Computed values

1. K$_{2}$AgTaS$_{4}$ (Fddd, orthorhombic): PET-MAD-S 1.6 (machine-learned potential) mean atomic volume 28 Å^3/atom [experimental value: volume = 27.69 Å³/atom (diffraction)]